Relaxed structures from a DFT study of wurtzite CdS (P63mc) with Al on 1.39% of the Cd sites (2.8×10²⁰ cm⁻³); periodic array of neutral dopants, at the undoped r2SCAN+rVV10 lattice

They can include metastable forms, forms that only their symmetry keeps from distorting, and reference structures, such as a clean host or a free molecule. Many lattices were held, and may come from another functional.

A doped cell (1 Al, 71 Cd and 72 S atoms), relaxed in r2SCAN on the undoped crystal's lattice:
144
Lattice="0 14.3539 0 -12.4308 7.1769 0 0 0 20.2083" pbc="T T T"
Cd -4.141 2.392 0.013
Cd -10.36 5.983 0.013
Cd -2.07 5.978 0.013
Cd -8.29 9.569 0.013
Cd -10.36 13.155 0.013
Cd -2.07 13.16 0.013
S 0 2.392 2.494
S -6.217 5.982 2.524
S -4.144 9.569 2.54
S 0 9.568 2.524
S -6.214 13.159 2.524
S -8.287 16.746 2.54
S -10.357 6.002 2.563
S -2.053 5.972 2.563
S -8.304 9.557 2.563
S -10.378 13.149 2.563
S -2.074 13.179 2.563
S -4.126 16.734 2.563
Cd -4.15 4.788 3.341
Cd -8.281 11.965 3.341
Cd 0 11.955 3.341
Cd -2.04 1.215 3.367
Cd 0 4.748 3.367
Cd -8.281 4.785 3.362
Cd -10.391 8.392 3.367
Cd -6.212 8.368 3.362
Cd -2.069 8.379 3.362
Cd -4.15 11.962 3.362
Cd -6.219 15.544 3.362
Cd -10.362 15.556 3.362
S -8.322 4.814 5.905
S -4.155 4.791 5.885
S -2.064 8.328 5.905
S -6.258 8.389 5.905
S 0 11.949 5.885
S -8.276 11.968 5.885
S -4.108 11.991 5.905
S -10.367 15.505 5.905
S -6.173 15.566 5.905
S -1.867 1.315 5.979
S 0 4.548 5.979
S -10.564 8.491 5.979
Cd -4.111 2.422 6.74
Al 0 2.392 6.736
Cd -2.081 5.938 6.74
Cd -6.23 5.989 6.733
Cd -8.32 9.599 6.74
Cd -4.144 9.569 6.713
Cd 0 9.552 6.733
Cd -10.35 13.115 6.74
Cd -6.201 13.166 6.733
Cd -2.03 13.171 6.74
Cd -8.287 16.746 6.713
Cd -10.401 20.348 6.74
S 0 2.392 9.023
S -4.138 2.398 9.265
S -6.22 5.983 9.265
S -2.074 5.973 9.265
S -8.292 9.575 9.265
S -4.144 9.569 9.253
S 0 9.564 9.265
S -10.357 13.15 9.265
S -6.211 13.16 9.265
S -2.064 13.159 9.265
S -8.287 16.746 9.253
S -10.367 20.336 9.265
Cd -2.072 1.196 10.066
Cd -4.156 4.792 10.112
Cd 0 4.784 10.066
Cd -10.359 8.373 10.066
Cd -6.211 8.375 10.103
Cd -2.075 8.376 10.103
Cd 0 11.948 10.112
Cd -8.275 11.968 10.112
Cd -4.145 11.957 10.103
Cd -10.356 15.553 10.103
Cd -6.22 15.552 10.103
Cd -8.286 19.134 10.103
S -2.05 1.209 12.591
S -8.288 4.786 12.635
S -4.145 4.785 12.639
S 0 4.76 12.591
S -10.381 8.386 12.591
S -6.217 8.373 12.635
S -2.071 8.372 12.635
S -8.286 11.962 12.639
S -4.143 11.963 12.635
S 0 11.96 12.639
S -10.36 15.548 12.635
S -6.213 15.55 12.635
Cd -4.134 2.387 13.454
Cd 0 2.392 13.501
Cd -10.36 5.992 13.454
Cd -6.217 5.982 13.481
Cd -2.062 5.975 13.454
Cd -8.297 9.564 13.454
Cd -4.144 9.569 13.475
Cd 0 9.567 13.481
Cd -10.369 13.152 13.454
Cd -6.213 13.159 13.481
Cd -2.071 13.169 13.454
Cd -8.287 16.746 13.475
S -4.141 2.392 15.993
S 0 2.392 16.021
S -10.36 5.984 15.993
S -6.214 5.98 16.016
S -2.07 5.978 15.993
S -8.29 9.569 15.993
S -4.144 9.569 16.01
S 0 9.571 16.016
S -10.361 13.155 15.993
S -6.217 13.157 16.016
S -2.071 13.161 15.993
S -8.287 16.746 16.01
Cd -4.136 4.78 16.838
Cd 0 4.796 16.837
Cd -10.349 8.368 16.837
Cd -6.22 8.378 16.837
Cd -2.073 8.367 16.837
Cd -8.294 11.957 16.838
Cd -4.137 11.964 16.837
Cd 0 11.97 16.838
Cd -10.357 15.543 16.837
Cd -2.082 15.544 16.837
Cd -6.211 15.555 16.837
Cd -8.294 19.14 16.837
S -4.138 4.781 19.383
S 0 4.794 19.375
S -10.351 8.369 19.375
S -6.221 8.38 19.379
S -2.075 8.365 19.379
S -8.293 11.958 19.383
S -4.135 11.963 19.379
S 0 11.968 19.383
S -10.356 15.542 19.379
S -2.08 15.546 19.375
S -6.21 15.557 19.379
S -8.296 19.14 19.379
Cd 0 2.392 20.148
Cd -6.218 5.982 20.185
Cd -4.144 9.569 20.2
Cd 0 9.567 20.185
Cd -6.213 13.159 20.185
Cd -8.287 16.746 20.2
